PBEsol gives Ni₄ZrCe (F4̄3m) ([111] axis strained uniaxially by +1%) a volume of 14.2 Å³ per atom.

PET-OMat-S (machine-learned potential) predicts that Ti3Ta5C4 (P3m1) (-3% biaxial strain in the (0001) plane) has a volume of 13.0 Å³ per atom.

SevenNet-0 (machine-learned potential) gives Co₂ScKO₆ (P4/mmm) a volume of 10.9 Å³ per atom.

LDA predicts that SiC (P6̄m2) has a volume of 10.6 Å³ per atom. In the lab, SiC (R3m) shows a volume of 10.33 Å³/atom (diffraction).